Within HSE, AuNiSn in P4/nmm is found to have a computed band gap of 0.00 eV. Within PET-MAD-S 1.6 (machine-learned potential), Ga4SiGe3P4 in Cm, #8 is found to have a Debye temperature from elastic constants of 398.5 K. Nb5VMo2 in C2 (-4.5% uniaxial strain along [100]) was studied in r2SCAN+rVV10, where its density of states within about 0.2 eV of the Fermi energy equals 0.892 states/eV per atom. Within r²SCAN, the barium iridium nickel oxide Ba2IrNiO6 in Fm-3m, #225 is found to have a cell volume per atom of 13.0 A^3/atom. Al4N3P in P-43m (at 12 GPa) was studied in LDA, where its cell volume per atom equals 11.6 A^3/atom. the tungsten vanadium silicide W2VSi6 in Fmmm, #69 was studied in HSE, where its density of states within about 0.2 eV of the Fermi energy equals 0.257 states/eV per atom. Within PET-OMat-S (machine-learned potential), intermetallic La3CuGa2 in P4/mmm, #123 is found to have a cell volume per atom of 26.0 A^3/atom. Within r²SCAN, intermetallic SrCaAu2 in Amm2, #38 is found to have an EPC constant λ of 0.329 and an electron MFP at 300 K of 10.28 nm. Within PET-MAD-S 1.6 (machine-learned potential), CaCuTeF in P4/nmm, #129 is found to have a cell volume per atom of 19.0 A^3/atom. La3ZnAl3Si2 in P-62m was studied in r²SCAN, where its mass density equals 5.075 g cm⁻³, its average nearest-neighbor distance equals 2.859 Å, its lattice parameter along the a axis equals 7.292 Å, its c-axis lattice parameter equals 4.399 Å and its average distance from the La site to its 11 nearest neighbors equals 3.257 Å. Within RPA@r2SCAN, the rhodium nickel silicide RhNiSi2 in P4mm, #99 is found to have an enthalpy of formation of -0.50 eV/atom. γ′-Ni3Al in Pm-3m (+2.4% biaxial strain in the (110) plane) was studied in HSE (remark: without LO-TO splitting), where its highest optical phonon frequency at Γ equals 327 cm⁻¹. SrIn2SnO6 in R-3 was studied in GGA-PBEsol, where its elastic constant C44 equals 30.50 GPa, its isotropic Poisson ratio (VRH) equals 0.278, its longitudinal wave velocity of the polycrystalline aggregate equals 5.256 km s⁻¹, its transverse sound velocity v_t of the polycrystalline aggregate equals 2.914 km s⁻¹ and its Debye temperature from elastic constants equals 387.8 K. Within RPA@r2SCAN, intermetallic TiPt4Al in Cmmm, #65 is found to have an enthalpy of formation of -0.82 eV/atom. Within PET-MAD-S 1.6 (machine-learned potential), Mo6IrPt in P4/mmm is found to have a cell volume per atom of 15.3 A^3/atom. Li6TePo2 in Immm was studied in r²SCAN, where its mass density equals 4.436 g cm⁻³, its average nearest-neighbor distance equals 2.848 Å, its lattice parameter along the a axis equals 4.698 Å, its cell length b equals 6.644 Å, its c-axis lattice parameter equals 14.09 Å and its average nearest-neighbor distance around Li (CN = 4) equals 2.876 Å. In experiments on LaAlO3 (R-3c), the bulk modulus is 195.8 GPa (average of Carpenter et al.'s measured elastic constants). Within GGA-PBEsol, LAO in Imma, #74 is found to have a bulk modulus B_0 of 196 GPa. Within HSE, the rhodium scandium sulfide RhSc3S6 in R-3, #148 is found to have a computed band gap of 1.49 eV. BiSbSeTe2 in P2/m, #10 was studied in PET-OMat-S+D3(BJ) (machine-learned potential), where its enthalpy of formation equals -0.25 eV/atom. Within GGA-PBEsol, the yttrium nickel telluride Y2Ni2Te in P-6m2, #187 (-1% biaxial strain in the (0001) plane) is found to have a density of states within about 0.2 eV of the Fermi energy of 1.160 states/eV per atom, an elastic strain energy of 1.771 meV atom⁻¹ and a mean biaxial stress (tension positive) of -1.321 GPa. Ti2ZnSb3 in P-4m2 was studied in HSE (remark: doubtful: it includes the strain energy of another functional's geometry), where its enthalpy of formation equals -0.38 eV/atom. Within MACE-MPA-0 (machine-learned potential), intermetallic Mo2PtAu in Cmmm, #65 is found to have a Hill shear modulus of 100.7 GPa, a Hill-averaged Young's modulus of 268.9 GPa, an isotropic Poisson ratio (VRH) of 0.335, a longitudinal wave velocity of the polycrystalline aggregate of 5.165 km s⁻¹, a transverse sound velocity v_t of the polycrystalline aggregate of 2.575 km s⁻¹ and a Debye temperature from elastic constants of 341.7 K. the lithium magnesium zinc nitride Li2MgZnN2 in R3m, #160 was studied in BEEF-vdW, where its Hill shear modulus equals 79.41 GPa, its Hill-averaged Young's modulus equals 189.7 GPa, its elastic constant C11 equals 204.6 GPa, its elastic constant C12 equals 45.31 GPa and its elastic constant C13 equals 60.76 GPa. As measured, GaAs (F-43m) has a volume of 22.59 Å³/atom (diffraction). gallium(III) arsenide in P42/mnm, #136 was studied in r2SCAN-L, where its cell volume per atom equals 24.3 A^3/atom. Within r²SCAN, intermetallic TaAlW6 in P4/mmm, #123 (remark: doubtful) is found to have a density of states within about 0.2 eV of the Fermi energy of 0.693 states/eV per atom. When MgTe (P63mc) is measured, the band gap is 3.49 eV (β, wurtzite, direct). Within DD-PBE0, wurtzite magnesium telluride is found to have a computed band gap of 3.68 eV. GeSi2 in P3m1, #156 (-1.2% uniaxial strain along [0001]) was studied in Tersoff (force field), where its cell volume per atom equals 20.7 A^3/atom. intermetallic MgYNi2Bi2 in P-3m1, #164 was studied in AM05, where its enthalpy of formation equals -0.33 eV/atom. the cesium gold aluminum hydride Cs2AuAlH6 in Cm, #8 was studied in rev-vdW-DF2 (remark: doubtful: it includes the strain energy of another functional's geometry), where its enthalpy of formation equals -0.25 eV/atom. InB3N4 in Cm, #8 (-0.5% biaxial strain in the (001) plane) was studied in HSE, where its computed smallest valence-to-conduction band gap at the same k-point equals 1.798 eV. Na2LaSbTe4 in P2/m, #10 was studied in GGA-PBEsol (remark: doubtful), where its effective mass of electrons equals 0.23 m0. Measurements on AgInTe2 (I-42d) find a volume of 33.02 Å³/atom (diffraction). silver indium telluride in R3m, #160 was studied in GGA-PBEsol, where its cell volume per atom equals 33.1 A^3/atom.